{"formula": "TaNbN2", "sg": "Imm2, #44", "case": "-3% biaxial strain parallel to (001)", "xc": "DFT (PBEsol)", "E_strained − E_unstrained [meV atom⁻¹]": 55.47, "average of the two in-plane principal stresses (tension taken as positive) [GPa]": -28.73}
{"formula": "PbSrNb2O6", "sg": "I-42m, #121", "xc": "r2SCAN meta-GGA", "electronic density of states near the Fermi level (within about 0.2 eV) [states/eV per atom]": 0.324}
{"formula": "InGa3N4", "sg": "P3m1, #156", "xc": "DFT (PBE)", "crystallographic density Dx [g/cm3]": 6.165, "mean nearest-neighbor separation [Å]": 1.985, "a [Å]": 3.303, "c [Å]": 10.83, "average distance from the Ga site to its 4 nearest neighbors [Å]": 1.995}
{"formula": "LuNbS6", "case": "free-standing 2D crystal, in-plane uniaxial ε = +3%, ⊥ shortest lattice translation, other dimensions kept constant", "xc": "DFT (PBEsol)", "mean nearest-neighbor separation [Å]": 2.306, "out-of-plane distance between the outermost atoms [Å]": 6.066, "shortest Nb–X distance (X in the first shell) [Å]": 2.485, "longest Nb–neighbour distance in the first coordination sphere [Å]": 2.697}
{"formula": "TaNbO5", "sg": "Pmc2_1, #26", "case": "-0.75% [010] uniaxial strain", "xc": "DFT (PBE)", "longest Ta–neighbour distance in the first coordination sphere [Å]": 2.076, "avg. transverse strain εT [%]": 0.125}
{"formula": "WTeMo2O12", "sg": "Imm2, #44", "xc": "r2SCAN meta-GGA", "remark": "doubtful: it includes the strain energy of another functional's geometry", "enthalpy of formation [eV atom⁻¹]": -1.81}
{"formula": "tetragonal CsO2", "sg": "I4/mmm", "case": "-2.4% biaxial strain in the (001) plane", "measured": "unstrained CsO2 (I4/mmm): highest zone-centre phonon 1137 cm⁻¹ (300 K, Raman)", "xc": "r2SCAN meta-GGA", "remark": "without LO-TO splitting", "ω_max(Γ) [1/cm]": 1191}
{"formula": "β-TaRu", "measured": "volume 16.19 Å³/atom (diffraction)", "xc": "SCAN", "volume per atom [Å³/atom]": 15.5}